Simulation summary

* niobium diphosphide (C2/m), +2% biaxial strain in the (001) plane: N12 computed band gap 0.00 eV
* CdGeTeO₆ (P3̄1m): PBEsol+D3(BJ) computed band gap 0.00 eV
* Cs₂TlAlCl₆ (Fm3̄m), +1.5% biaxial strain in the (111) plane: DD-PBE0 computed band gap 6.07 eV
* cubic boron nitride, +3.6% shear strain between [110] and [001]: RS-DDH computed band gap 6.16 eV; vs experiment: unstrained BN (cubic (zincblende), F-43m): band gap = 6.0 eV (indirect)
* La2CuO4 (Cmce): WC computed band gap 0.00 eV
* Ca₂PtRhSi₂ (P2₁/m): rSCAN computed band gap 0.00 eV
* LaH₂Cl (R3̄m): rev-vdW-DF2 computed band gap 2.26 eV
* neon (P6₃/mmc): DD-r²SCANH computed band gap 22.70 eV; vs experiment: Ne (Fm-3m): band gap = 21.7 eV (exciton series limit in absorption and reflection)